{"formula": "Nb3In", "sg": "Cmcm", "xc": "LAK", "theoretical energy band gap [eV]": 0.00, "experimental value": "Nb3In (Pm-3n): band gap = 0 eV (a metal, no gap)"}
{"formula": "BiSBr", "sg": "#156", "xc": "DFT-LDA", "min. optical phonon freq. at Γ (imag. as negative) [cm^-1]": 85.38}
{"formula": "Sc₃TiRh₂", "sg": "#99", "xc": "PET-OMat-S (machine-learned potential)", "incompressibility [GPa]": 81}
{"formula": "Al3BN3Sb", "sg": "P3m1", "xc": "OFR2", "formation enthalpy [eV per atom]": -0.72}
{"formula": "LiAlO₂", "sg": "#122", "xc": "MACE-MPA-0 (machine-learned potential)", "V/N [Å^3/atom]": 10.5, "experimental value": "LiAlO2 (P41212): volume = 10.43 Å³/atom (345 K, diffraction)"}
{"formula": "Mg₃Zn₃S₂Te₄", "sg": "#156", "xc": "DFT (PBEsol)", "Debye temperature from elastic wave velocities [K]": 214.6}
{"formula": "Zr₃W₂", "sg": "#139", "xc": "PET-OMat-S (machine-learned potential)", "C44 [GPa]": 11.54, "ν (Hill average)": 0.422, "longitudinal wave velocity of the polycrystalline aggregate [km/s]": 3.572, "transverse sound velocity vt of the polycrystalline aggregate [km/s]": 1.314, "Debye temperature from elastic wave velocities [K]": 164.0}
{"formula": "Sc₂NiPd", "sg": "#123", "xc": "MACE-MPA-0 (machine-learned potential)", "min. optical phonon freq. at Γ (imag. as negative) [cm^-1]": 100.9}
{"formula": "BaPbO₃", "sg": "#74", "xc": "DFT (r2SCAN)", "formation enthalpy [eV per atom]": -1.92}
{"formula": "CaMgZn2Al", "sg": "I-4m2", "case": "+0.75% biaxial strain in the (001) plane", "xc": "DFT (r2SCAN)", "V/N [Å^3/atom]": 20.7}
{"formula": "ScRhZnAu", "sg": "#47", "xc": "DFT (PBEsol)", "intrinsic resistivity at 300 K [uOhm cm]": 13.5}
{"formula": "Ca₃SeC₃", "sg": "#65", "xc": "vdW-DF-C09", "electron band mass [mₑ]": 0.39}
{"formula": "TiPtTe₄", "sg": "#164", "xc": "DFT (PBEsol)", "N(E) within ~0.2 eV of EF [states/eV per atom]": 0.437}
{"formula": "HfPd2Si", "sg": "P63/mmc", "xc": "DFT (PBEsol)", "min. optical phonon freq. at Γ (imag. as negative) [cm^-1]": 92.01, "basal-plane ρe-ph at 300 K [uOhm cm]": 28.47, "phonon-limited electrical resistivity ρc at 300 K [uOhm cm]": 99.67, "electron-phonon coupling strength λ": 0.633, "mean free path le of conduction electrons at 300 K [nm]": 5.233}
{"formula": "Mo2GaC MAX phase", "sg": "P63/mmc", "xc": "DFT (r2SCAN)", "intrinsic resistivity at 300 K [uOhm cm]": 32.5}
{"formula": "MoP", "sg": "#187", "case": "applied [112̄0]–[11̄00] shear of +1.5%", "xc": "r2SCAN+D3(BJ)-ATM", "N(E) within ~0.2 eV of EF [states/eV per atom]": 0.369, "mean Fermi velocity ⟨vF⟩ [10⁵ m/s]": 6.438, "directionally averaged bare plasma frequency [eV]": 5.537, "product of resistivity and electron mean free path, averaged over directions [10⁻¹⁶ Ω m²]": 11.40, "elastic strain energy [meV per atom]": 1.222, "stress in shear [GPa]": 1.814}
{"formula": "HfSi₂S₆", "sg": "#162", "xc": "PET-MAD-S 1.6+D3(BJ) (machine-learned potential)", "incompressibility [GPa]": 34}
{"formula": "Rb₂AuF", "sg": "#166", "xc": "SevenNet-0+D3(BJ) (machine-learned potential)", "remark": "without LO-TO splitting", "top zone-centre optical mode [cm^-1]": 149}
{"formula": "Au2ZnSiO4", "sg": "I-4", "case": "on the lattice of Ag2ZnSiO4", "xc": "DFT (r2SCAN)", "N(E) within ~0.2 eV of EF [states/eV per atom]": 0.412}
{"formula": "H₆O₂ICl", "sg": "#160", "xc": "optB88-vdW", "remark": "doubtful: it relaxed to a cell whose proportions differ from the given one's by over 8%; without LO-TO splitting", "top zone-centre optical mode [cm^-1]": 2810}
{"formula": "Pt2CoAl3", "sg": "P4/mmm", "xc": "PBEsol+DMFT", "max. long-lived d moment (PM state) [μB]": 0.245, "largest unscreened (instantaneous) d-shell local moment [μB]": 1.325, "quasiparticle mass renormalisation": 1.238}
{"formula": "Ir₂PtNiAl₂", "sg": "#99", "xc": "LAK", "remark": "doubtful: it includes the strain energy of another functional's geometry", "formation enthalpy [eV per atom]": -0.61}
{"formula": "V₂MoO₈", "sg": "#35", "xc": "DFT (r2SCAN)", "remark": "doubtful: two programs disagree under PBEsol", "theoretical energy band gap [eV]": 1.27}
{"formula": "HfB", "sg": "#63", "case": "lattice fixed to that of NbB", "xc": "MS-B86bl", "N(E) within ~0.2 eV of EF [states/eV per atom]": 0.571, "mean Fermi velocity ⟨vF⟩ [10⁵ m/s]": 4.272}
{"formula": "AgZnVO₄", "sg": "#82", "case": "(100)-plane biaxial strain: +1.6%, cell clamped out of plane", "xc": "DFT (PBEsol)", "theoretical direct gap Eg,dir [eV]": 2.199}
{"formula": "CsLaSSe", "sg": "#160", "xc": "DFT (r2SCAN)", "a [Å]": 4.409, "c [Å]": 24.70, "volumetric mass density [g cm⁻³]": 4.587, "avg. NN distance rNN [Å]": 3.126}
{"formula": "InAl2AsBi2", "sg": "P3m1", "xc": "hybrid DFT (HSE06)", "incompressibility [GPa]": 48}
{"formula": "LaYAuZn", "sg": "#99", "xc": "DFT (PBEsol)", "C13 [GPa]": 55.06, "C33 [GPa]": 98.17, "C44 [GPa]": 31.36, "directionally averaged bare plasma frequency [eV]": 3.731, "in-plane Drude plasma frequency [eV]": 3.966, "c-axis unscreened plasma energy [eV]": 3.210}
{"formula": "ScTi2N3", "sg": "P-3m1", "xc": "hybrid DFT (HSE06)", "formation enthalpy [eV per atom]": -1.93}
{"formula": "CsRb₂At₃", "sg": "#164", "xc": "DFT-LDA", "incompressibility [GPa]": 13}
{"formula": "BSi₂As", "sg": "#122", "case": "+0.5% isotropic strain within the (100) plane", "xc": "DFT (r2SCAN)", "remark": "without LO-TO splitting", "top zone-centre optical mode [cm^-1]": 748}
{"formula": "MoMn2O6", "sg": "P-31m", "xc": "mTASK", "theoretical energy band gap [eV]": 0.00}